First-principles data

| Crystal | Symmetry | Case | Method | Average volume per atom [Å^3/atom] | measured |
|---|---|---|---|---|---|
| FeCo2Ga intermetallic | Fm-3m, #225 | +2.4% biaxial strain in the (001) plane | HSE06 hybrid DFT | 13 | unstrained FeCo2Ga (Fm-3m): volume = 11.80 Å³/atom (diffraction) |